{"formula": "TiHg", "sg": "P4/nmm", "xc": "GGA-PBEsol", "average volume per atom [Å³/atom]": 18.4, "experimental value": "TiHg (P4/mmm): volume = 18.29 Å³/atom (diffraction)"}
{"formula": "rock-salt tin(II) telluride", "sg": "Fm-3m", "xc": "vdW-DF3-opt2", "average volume per atom [Å³/atom]": 32.1, "experimental value": "volume = 31.11 Å³/atom (diffraction)"}
{"formula": "beta-bismuth(III) oxide", "xc": "r²SCAN", "average volume per atom [Å³/atom]": 17.4, "experimental value": "volume = 16.88 Å³/atom (diffraction)"}
{"formula": "LiRh4AlGe2", "sg": "P4/mmm", "xc": "r²SCAN", "average volume per atom [Å³/atom]": 13.1}
{"formula": "Li5Sr4Mg11P4", "sg": "P4/nmm", "xc": "r²SCAN", "average volume per atom [Å³/atom]": 22.1}
{"formula": "KAu2Cd3Sb", "sg": "P4/nmm", "xc": "r²SCAN+rVV10", "average volume per atom [Å³/atom]": 23.8}
{"formula": "LuCu4Se2I3", "sg": "P3m1", "xc": "HSE", "average volume per atom [Å³/atom]": 25.9}
{"formula": "Na3TbCd2Pb2", "sg": "Fmm2", "xc": "r²SCAN", "average volume per atom [Å³/atom]": 26.0}
{"formula": "CaPb2I6", "sg": "P-31m", "xc": "r²SCAN+rVV10", "average volume per atom [Å³/atom]": 41.8}
{"formula": "zincblende magnesium selenide", "xc": "r²SCAN+rVV10", "average volume per atom [Å³/atom]": 26.1}
{"formula": "BaCdS2", "sg": "Cmc21", "xc": "vdW-DF-cx", "average volume per atom [Å³/atom]": 26.4, "experimental value": "BaCdS2 (Pnma): volume = 26.38 Å³/atom (diffraction)"}
{"formula": "Cs3Sb2Br9 (cesium antimony bromide)", "sg": "P-3m1", "xc": "r²SCAN+rVV10", "average volume per atom [Å³/atom]": 36.6, "experimental value": "volume = 37.80 Å³/atom (diffraction)"}
{"formula": "K2PtP", "sg": "Cmcm", "xc": "r²SCAN+rVV10", "average volume per atom [Å³/atom]": 25.3}
{"formula": "ScTaS2", "sg": "P-6m2", "xc": "r²SCAN", "average volume per atom [Å³/atom]": 16.4}
{"formula": "Na2Au3Sn", "sg": "R-3m", "xc": "r²SCAN", "average volume per atom [Å³/atom]": 21.4}
{"formula": "YCu2Sn2", "sg": "P4/nmm", "xc": "r²SCAN", "average volume per atom [Å³/atom]": 20.3}
{"formula": "AlSbTe", "sg": "Pnma", "xc": "r²SCAN", "average volume per atom [Å³/atom]": 32.1}
{"formula": "BaY2S2F4", "sg": "I4mm", "xc": "optB86b-vdW", "average volume per atom [Å³/atom]": 17.6}
{"formula": "Li2UF5", "sg": "Cmmm", "xc": "r²SCAN+U", "average volume per atom [Å³/atom]": 10.5}
{"formula": "Li3Co2Ge2", "sg": "R-3m", "xc": "r²SCAN", "average volume per atom [Å³/atom]": 12.8}
{"formula": "SnTaS2", "sg": "P-6m2", "xc": "r²SCAN", "average volume per atom [Å³/atom]": 21.0, "experimental value": "SnTaS2 (P63/mmc): volume = 20.49 Å³/atom (diffraction)"}
{"formula": "CuHgSCl", "sg": "P2/m", "xc": "r²SCAN+D4", "average volume per atom [Å³/atom]": 22.0, "experimental value": "CuHgSCl (Pbam): volume = 22.36 Å³/atom (diffraction)"}
{"formula": "BeV2O6", "sg": "C2", "xc": "r²SCAN", "average volume per atom [Å³/atom]": 11.7}
{"formula": "Ag2BaSiSe4", "sg": "I222", "xc": "r²SCAN", "average volume per atom [Å³/atom]": 26.5}